hexagonal CsY$_{2}$TlSe$_{4}$ in P-6m2, No. 187, ε_[0001] = -0.5%, uniaxial | optB88-vdW | strain-induced change in total energy: 0.155 meV/atom | σ (uniaxial, tension positive): -0.303 GPa
TaNiGa in I4mm | PBEsol | Debye characteristic temperature from elastic data: 349.9 K
cubic Ni$_{2}$AuAg in Fm-3m, No. 225 | r2SCAN+SOC | total magnetic moment per atom: 0.18 Bohr magnetons per atom
tetragonal Mg$_{2}$Sc$_{3}$Cu in P4/mmm, No. 123 | PBEsol | density of states N(E) averaged over approximately E$_{F}$ ± 0.2 eV: 1.009 states/eV per atom | unscreened plasma energy averaged over polarisation directions: 3.305 eV | Drude ħω_p (ab-plane component): 3.707 eV | unscreened plasma frequency along c: 2.297 eV | direction-averaged resistivity scaling figure of merit (ρ$_{0λ}$): 16.10 10⁻¹⁶ Ω m² | in-plane ρλ product: 13.06 10⁻¹⁶ Ω m²
orthorhombic Bi$_{2}$Se$_{2}$Te in Immm, No. 71 | r2SCAN+D3(BJ) | volume: 33.5 Å3/atom [experimental value: Bi2Se2Te (R-3m): volume = 29.43 Å³/atom (diffraction)]
monoclinic InGaS$_{2}$Se in Cm, No. 8, (001) plane strained biaxially by +2.25% | PBEsol | strain-induced change in total energy: 4.455 meV/atom | average in-plane normal stress (+ tensile, − compressive): 1.272 GPa
tetragonal BaVNiSb$_{2}$ in I-4m2, No. 119 | PBEsol | total magnetic moment per atom: 0.22 Bohr magnetons per atom
rhombohedral Ba$_{2}$AsI in R-3m, No. 166 | SG4 (remark: without LO-TO splitting) | highest optical phonon frequency at Γ: 135 cm-1